Calculated properties

Task: estimate the DFT-PBEsol result for tetragonal LaC2 in I4/mmm.
Answer: volume 16 Å³ per atom
Experiment gives it a volume of 16.95 Å³/atom (diffraction).

Task: estimate the DFT-PBEsol result for Ag3O4 (trisilver tetroxide) in P21/c.
Answer: volume 13 Å³ per atom
In experiments on Ag3O4 (P21/c), the volume is 12.84 Å³/atom (diffraction).

Q: What does DFT-PBE give for Cu3TaSe2S2 in Cmm2?
A: The volume is 22 Å³ per atom.

Q: What does DFT-PBEsol give for SnO2 (tin(IV) oxide) in P6422?
A: The volume is 23 Å³ per atom.
In experiments on SnO2 (P42/mnm), the volume is 11.92 Å³/atom (diffraction).